{"compound": "cesium vanadium trichloride", "space_group": "#194", "method": "HSE06", "calculated lowest direct bandgap [eV]": 4.43}
{"compound": "demicheleite-(Cl) (bismuth sulfochloride)", "experiment": "band gap = 1.89 eV (experimental value quoted from Springer Materials), band gap = 1.89 eV (SbSI type)", "method": "GW (G₀W₀@r2SCAN)", "calculated lowest direct bandgap [eV]": 2.91, "Z_VBM": 0.76, "Z_CBM": 0.80, "calculated band-gap energy (incl. SOC) [eV]": 2.18, "calculated minimum direct band gap with spin-orbit coupling [eV]": 2.26}